First-principles data

When anti-ReO3 copper nitride is calculated with HSE06, the lattice constant a is 3.818 Å, the density is 6.105 g/cm^3, the average nearest-neighbor distance is 1.909 Å, the min. N–1NN distance is 1.909 Å and the longest N bond length in the first coordination shell is 1.909 Å. As measured, it has a = 3.807 Å (ReO3 type) and a density of 5.84 g/cm³ (D0_9).
We ran r²SCAN on delta-AuSn and found that its lattice constant a is 4.358 Å, its c-axis length is 5.582 Å, its density is 11.42 g/cm^3, its average nearest-neighbor distance is 2.834 Å and its longest Au bond length in the first coordination shell is 2.877 Å. As measured, it has a = 4.32 Å (NiAs type) and a density of 11700 kg/m³ (δ).
When triclinic ordered AuTlI1.5Br2.5 (space group P1) is calculated with r2SCAN+rVV10, the lattice constant a is 7.886 Å, the lattice parameter b is 7.893 Å, the c-axis length is 8.438 Å, the density is 6.308 g/cm^3, the average nearest-neighbor distance is 2.659 Å and the min. Tl–1NN distance is 3.357 Å.
When orthorhombic V5Pd (space group Cmmm) (uniaxial strain ∥ [001]: -1.5%) is calculated with r²SCAN, the lattice constant a is 4.396 Å, the lattice parameter b is 12.34 Å, the c-axis length is 2.955 Å, the density is 7.482 g/cm^3, the average nearest-neighbor distance is 2.492 Å and the min. V–1NN distance is 2.451 Å.
When Cd2Pb2AsP2Sb (space group C2) is calculated with r²SCAN, the lattice constant a is 13.91 Å, the lattice parameter b is 6.153 Å, the c-axis length is 6.253 Å, the density is 6.222 g/cm^3, the average nearest-neighbor distance is 2.641 Å and the lattice parameter β (conventional cell) is 116.5 degrees.
We ran r²SCAN on CrB-type zirconium monosilicide and found that its lattice constant a is 3.768 Å, its lattice parameter b is 9.946 Å, its c-axis length is 3.761 Å, its density is 5.623 g/cm^3 and its average nearest-neighbor distance is 2.591 Å. As measured, ZrSi (Cmcm) has a = 3.752, b = 9.9, c = 3.749 Å (powder, Debye-Scherrer X-ray diffraction, on the paper's own axes). As measured, ZrSi (B27 orthorhombic, Pnma) has a density of 5.56 g/cm³.
When monoclinic Ti4PAsBiSb (space group P2/m) ((001) plane strained biaxially by +3%) is calculated with r²SCAN, the lattice constant a is 6.678 Å, the lattice parameter b is 3.799 Å, the c-axis length is 6.630 Å, the density is 6.572 g/cm^3, the average nearest-neighbor distance is 2.573 Å and the min. P–1NN distance is 2.413 Å.
When monoclinic ordered Mg0.5Hg0.5Se (space group C2/m) is calculated with PBEsol (remark: doubtful), the lattice constant a is 7.369 Å.
We ran r²SCAN on monoclinic ordered LaGaTe0.5Se1.5 (space group Pm) and found that its lattice constant a is 6.002 Å, its lattice parameter b is 4.281 Å, its c-axis length is 8.120 Å, its density is 6.222 g/cm^3, its average nearest-neighbor distance is 2.726 Å and its lattice parameter β (conventional cell) is 90.36 degrees.
We ran r²SCAN on orthorhombic Au3In (space group Pmmn) (uniaxial strain ∥ [001]: -3%) (remark: doubtful: the k-mesh, or the interpolation on it, may be too coarse) and found that its lattice constant a is 4.720 Å and its c-axis length is 5.055 Å. Experiment gives Au3In (Pmmn) a = 4.746, b = 5.864, c = 5.168 Å (diffraction, on the paper's own axes).
We ran r²SCAN on beta-beryllium oxide ((001) plane strained biaxially by +2.4%) and found that its lattice constant a is 4.723 Å, its c-axis length is 2.659 Å, its density is 2.801 g/cm^3, its average nearest-neighbor distance is 1.624 Å, its min. O–1NN distance is 1.624 Å and its longest O bond length in the first coordination shell is 1.703 Å. Experimentally, unstrained BeO (rutile, P42/mnm) has a density of 2.69 g/cm³ (high-temperature form, above about 2050 C). Experimentally, unstrained BeO (β, P42/mnm) has a = 4.75, c = 2.74 Å.
When Lu (space group P63/mmc) (+1% biaxial strain in the (11-20) plane) is calculated with r²SCAN, the lattice constant a is 3.527 Å, the c-axis length is 5.505 Å, the density is 9.876 g/cm^3, the average nearest-neighbor distance is 3.419 Å, the min. Lu–1NN distance is 3.419 Å and the longest Lu bond length in the first coordination shell is 3.527 Å. Measurements on unstrained Lu (hcp, P63/mmc) find a density of 9.74 g/cm³ (298 K). Measurements on unstrained Lu (hexagonal, P63/mmc) find a = 3.51 Å.
When tetragonal Ni2PtPd (space group P4/mmm) is calculated with r²SCAN, the lattice constant a is 3.829 Å, the c-axis length is 3.548 Å, the density is 13.37 g/cm^3 and the average nearest-neighbor distance is 2.610 Å.
When AgCuO2 (space group Pmmm) is calculated with PBEsol, the lattice constant a is 2.836 Å, the lattice parameter b is 3.328 Å, the c-axis length is 5.314 Å, the density is 6.735 g/cm^3, the average nearest-neighbor distance is 1.958 Å and the shortest interatomic distance involving Ag is 2.187 Å.
We ran r²SCAN on orthorhombic HfNb3N4 (space group Pmm2) and found that its lattice constant a is 3.008 Å, its lattice parameter b is 5.550 Å, its c-axis length is 5.215 Å, its density is 9.790 g/cm^3 and its average nearest-neighbor distance is 2.211 Å.
We ran r²SCAN on B1 strontium selenide and found that its lattice constant a is 6.278 Å, its density is 4.473 g/cm^3, its average nearest-neighbor distance is 3.139 Å and its mean nearest-neighbour (NN) distance of selenium for a coordination number of 6 is 3.139 Å. As measured, it has a = 6.23 Å (cF8) and a density of 4.54 g/cm³.